First-principles data

We ran the study of adsorption in HSE06+D4 (starting from r²SCAN's structures) on the (101) surface of Zr2Ir3Si5 (space group Ibam) and found that its CO adsorption energy (HSE06+D4) is -1.85 eV. We ran r²SCAN on Ba2Nb2O7 (space group Cmc21) and found that its energy of the self-trapped hole level above the valence band maximum is 2.09 eV and its EST (hole) is 0.54 eV. We ran PBEsol on Ti5Sn5O14 (space group P1) and found that its magnetic moment is 0.00 μ_B/atom. We ran r²SCAN on Zn7La8GeC8 (space group Cm) and found that its bulk modulus K is 69 GPa. When interstitial Ag (Ag_i) in ZnMgS2 (space group P-4m2) is calculated with r²SCAN, against HSE06's band edges, the donor ionization energy ΔED from the conduction band edge is 0.24 eV, the acceptor transition level relative to the valence band maximum is 3.64 eV and the depth of the defect's deepest level from the nearer band edge is 0.24 eV. When Ga2SiSe (space group I-42d) is calculated with r²SCAN+rVV10, the ΔEf is -0.29 eV per atom. Experiment gives Cd0.25Zn0.75S (alloy, P63mc) a band gap of 3.2 eV (film, optical absorption). When Zn3CdS4 (space group I-42m) is calculated with r²SCAN, the theoretical E_gap is 2.30 eV. We ran r²SCAN+rVV10 on Zn4TeS3 (space group P-43m) and found that its ρ_calc is 4.71 g cm⁻³, its decomposition energy ΔEd (compound minus competing phases) is 55 meV per atom and its cohesion energy is 3.10 eV per atom. We ran r²SCAN+rVV10 on BaHfB2O6 (space group R-3c) and found that its shear modulus μ is 37 GPa and its elastic modulus is 100 GPa. When the W2B3(1 3 1) surface (space group Cmcm) is calculated with r²SCAN, the surface energy per unit area is 1.26 J/m². We ran r²SCAN on the ZnBeSi2P4(2 1 1) surface (space group I-4) and found that its surface energy per unit area is 1.15 J/m². When the LaSr2SbO6(0 0 1) surface (space group P21/c) is calculated with r²SCAN, the surface energy per unit area is 1.06 J/m². When In2Ca4N (space group I41/amd) is calculated with r²SCAN, the mean atomic volume is 24.9 Å³ per atom. When GaAu2 (space group Cmc21) is calculated with r²SCAN, the magnetic moment is 0.00 μ_B/atom. When the enargite-type Cu3PSe4(0 1 0) surface is calculated with the study of adsorption in HSE06+D4 (starting from r²SCAN's structures) (remark: at this coverage), the H adsorption energy (HSE06+D4) is 0.89 eV. When BiCaBa (space group I4/mmm) is calculated with r²SCAN+rVV10, the mean atomic volume is 37.1 Å³ per atom. We ran RPBE on Ni7Si3 (space group C2/m) and found that its RPBE adsorption energy of H is -0.57 eV. We ran the study of a defect in DD-RSH-CAM (with r²SCAN's lattice and size correction) on Mg on Hf's site in monoclinic HfO2 (space group P21/c) and found that its donor level below the CBM (DD-RSH-CAM) is 5.26 eV, its EA − E_VBM of the defect (DD-RSH-CAM) is 2.00 eV and its min(ET − EV, EC − ET) for the deepest defect level in DD-RSH-CAM is 2.00 eV. Measurements on AlNi3 (Pm-3m) find a saturation moment per atom of 0.0563 μB (magnetization measurement). We ran r²SCAN+rVV10 on γ′-AlNi3 and found that its magnetic moment is 0.22 μ_B/atom. When a Rh atom occupying a Ge lattice site (Rh_Ge) in GeAs4Se7 (space group P-3m1) is calculated with a hydrogen-like model (on r²SCAN+rVV10's band mass) (remark: a hydrogen-like estimate), the donor ionization energy ΔED from the conduction band edge is 0.00 eV and the depth of the defect's deepest level from the nearer band edge is 0.00 eV. We ran RPBE on the AlFe8(1 1 0) surface (space group I4/mmm) (slab: large) and found that its *CO adsorption energy ΔE from RPBE is -1.61 eV. When GaNiHf (space group P-62m) is calculated with r²SCAN, the elongation of the equilibrium crystal habit is 1, the Wulff shape flatness is 1.1, the weighted surface energy of the Wulff shape is 2.08 J/m², the formation energy E_f of 5 nm NPs is -0.427 eV per atom and the Wulff crystal sphericity is 0.96. Measurements on WMgSr2O6 (I4/m) find a band gap of 3.6 eV (powder, diffuse reflectance) and an optical gap of 3.6 eV (onset of absorption, approximate). When tetragonal WMgSr2O6 is calculated with HSE06, the theoretical minimum direct energy gap is 4.50 eV and the theoretical electronic band gap Eg with SOC included is 4.46 eV. When the Sn2MgCa3O8(0 0 1) surface (space group C2/c) is calculated with r²SCAN, the surface energy per unit area is 1.11 J/m².